Q: What does optB88-vdW give for Al2PSb in P4/mmm (at 3 GPa)?
A: The DOS near E_F (about ±0.2 eV) is 0.531 states/eV per atom.

Q: What does DFT-LDA give for carbon dioxide in P6422?
A: The mass density is 3.093 g/cc, the avg. NN distance r_NN is 1.376 angstrom, the lattice parameter along the a axis is 4.213 angstrom, the c is 4.611 angstrom and the shortest interatomic distance involving C is 1.376 angstrom.
As measured, CO2 (solid, Pa-3) has a density of 1.627 g/cm³ (143 K).

Task: estimate the PET-OMat-S+D3(BJ) (machine-learned potential) result for indium monotelluride in P-6m2.
Answer: volume per atom 35.2 Å³ per atom
As measured, InTe (Fm-3m) has a volume of 29.22 Å³/atom (diffraction).

Q: What does r2SCAN meta-GGA give for Hf1 Se6 Sn1 V1 in P3m1 (remark: doubtful: it includes the strain energy of another functional's geometry)?
A: The formation energy from the elements is -0.89 eV atom⁻¹.

Task: estimate the DFT-LDA result for GeSnSTe in P4/mmm (at 3 GPa).
Answer: volume per atom 23.5 Å³ per atom

Q: What does PBE0@PBE give for ordered Ta1.5Nb0.5O5 in Amm2?
A: The computed smallest direct gap is 5.344 eV.

Task: estimate the DFT (PBE) result for IrZrP2 in P4/nmm.
Answer: G_H 45.20 GPa, E_VRH 123.9 GPa and Poisson's ratio from the Hill-averaged bulk and shear moduli 0.370

Task: estimate the r2SCAN meta-GGA result for wurtzite Si0.5Ge0.5.
Answer: C33 204.0 GPa, C44 50.26 GPa, Poisson's ratio from the Hill-averaged bulk and shear moduli 0.203, Vickers hardness (empirical model) 9.470 GPa, longitudinal sound velocity v_l (polycrystalline) 6.571 km/s and shear sound speed (polycrystalline) 4.010 km/s